DFT results

| formula | space group | case | observed | method | remark | result |
|---|---|---|---|---|---|---|
| BaFe2As2 | I4/mmm | - | - | DFT (r2SCAN) | - | E_f -0.68 eV per atom |
| Nd5AgSe8 | #82 | - | - | DFT (r2SCAN) | - | electronic part of the relative permittivity at the r²SCAN level 9.15 |
| AgCd2InS4 | #31 | - | - | DD-RSH-CAM with spin-orbit coupling | - | computed bandgap 2.43 eV |
| Cd2ZnSe2S | #36 | - | - | HSE06+D3 | - | computed minimum direct band gap 2.09 eV; computed band-gap energy (incl. SOC) 2.00 eV; calculated density 5.41 g/cm^3; decomposition energy ΔEd (compound minus competing phases) 21 meV per atom |
| Ti3AlC2 MAX phase | - | dilute As solute | - | DFT (r2SCAN) | - | solution energy of As on the C site 0.68 eV; ΔH_sol(As on C site) at saturation 2.70 eV; As_C defect relaxation volume ΔV_rel 13.8 Å³ |
| alpha-Ga2O3 | - | - | Ga2O3 (C2/m): volume 10.44 Å³/atom (273 K, diffraction) | DFT (r2SCAN) | - | atomic volume 9.7 A^3/atom |
| tetragonal LaBiOS2 | - | - | - | r²SCAN+rVV10 | - | calculated density 6.26 g/cm^3; decomposition energy ΔEd (compound minus competing phases) -5 meV per atom; atomization energy per atom 5.14 eV per atom |
| Ta5W3 | #123 | - | - | r²SCAN+rVV10 | - | atomic volume 17.0 A^3/atom |
| Mg2RuSi2 | C2/m | - | - | DFT (r2SCAN) | - | magnetic moment 0.00 μB per atom |
| ScTi4N5 | #12 | - | - | DFT (r2SCAN) | - | calculated density 5.19 g/cm^3; decomposition energy ΔEd (compound minus competing phases) 6 meV per atom; atomization energy per atom 6.66 eV per atom; DOS at EF 0.35 per eV per atom |
| (0001) Li2HfN2 surface | #164 | - | - | PET-MAD, on structures that it relaxed and DFT didn't | on (0001), O next to Li, H to N | E_ads(dissociated H2O, adjacent fragments, MLIP//MLIP) -1.72 eV |
| ordered Mg0.75Cd0.25S | #31 | - | - | hybrid DFT (HSE06) | - | computed bandgap 3.88 eV |
| Cu16Zn8TiSn7S32 | #8 | - | - | r²SCANh | - | atomic volume 19.7 A^3/atom |
| (110) ordered Mg0.75Hg0.25Te surface | #215 | against: ZnTe | - | band alignment in G0W0 (on r²SCAN's bands) | - | ionization energy (G0W0) 6.82 eV; EA (G0W0) 4.34 eV; G0W0 conduction band offset relative to ZnTe -0.80 eV; G0W0 valence band offset (hole barrier) from ZnTe 0.64 eV; limiting energy barrier from ZnTe calculated with one-shot GW -0.80 eV |
| (110) NiGeAs surface | #31 | - | - | RPA, on RPBE's structures | - | adsorption energy of CO in the random phase approximation -0.56 eV |
| MgSnP2 | I-42d | - | - | DFT (r2SCAN) | - | computed bandgap 1.76 eV |
| Gd3AlTa12O36 | #8 | - | - | hybrid DFT (HSE06) | - | computed bandgap 5.00 eV |
| L12 MnZn3 | #221 | - | - | DFT (r2SCAN) | - | K0 95 GPa |
| BaRh3Si2 | Imma | - | - | DFT (r2SCAN) | - | modulus of rigidity 76 GPa; modulus of elasticity 195 GPa |
| ZrSnS3 | #62 | - | - | DFT (r2SCAN) | - | modulus of rigidity 16 GPa; modulus of elasticity 40 GPa |
| Ho2Mo2C3 | C2/m | - | - | DFT (r2SCAN) | 4f moments left out | magnetic moment 0.00 μB per atom |
| MgFeSn4 | #140 | - | - | DFT (r2SCAN) | - | computed bandgap 0.00 eV |
| ordered Ge0.5Si0.5S2 | #82 | start: r²SCAN | - | GW (G₀W₀@r²SCAN) | - | computed bandgap 4.26 eV |
| Ag2HgSiTe3Se | Cm | - | - | HSE06 with spin-orbit coupling where it matters, averaged at 300 K, over all directions | - | direction-averaged hole mass from HSE06 0.29 m0 |